First-principles data

[DD-r2SCANH+SOC] hexagonal Ga2SeTe (P-6m2, hexagonal), uniaxially strained by +2.4% along [11-20]: calculated Eg = 0.91 eV; vs observed: GaTe0.5Se0.5 (alloy, monoclinic, C2/m): band gap = 1.8 eV (nanostructure, photoluminescence)
[DFT (LDA)] HfGeS2 (R-3m), on the lattice of HfSnS2: calculated Eg = 0.00 eV
[optPBE-vdW] hexagonal tin monoselenide (SnSe) (P6_3mc, hexagonal), in the unit cell of GeSe: calculated Eg = 0.00 eV; vs observed: unstrained SnSe (Pnma): band gap = 0.86 eV (300 K, indirect)
[DFT-HSE06] hexagonal chromium mononitride (CrN) (P-6m2, hexagonal), in the unit cell of MoN: calculated Eg = 0.00 eV
[rVV10] rhombohedral calcium thioaluminate (CaAl2S4) (R-3m, rhombohedral), [1-100], [0001] shear strain component = +4.5%: calculated Eg = 1.42 eV; vs observed: unstrained CaAl2S4 (Fddd): band gap = 4.63 eV (single crystal, 300 K, optical energy gap)
[GLLB-SC] orthorhombic C4N6 (Cmce, orthorhombic), pressurized to 4 GPa: calculated Eg = 2.49 eV
[DFT-HSE06] trigonal CHfInTa (P-3m1, trigonal): calculated Eg = 0.00 eV
[LDA (VWN)] trigonal CrMo2S2Se4 (P3m1, trigonal), -1% (0001) biaxial strain (remark: not the ground state; doubtful): calculated Eg = 0.00 eV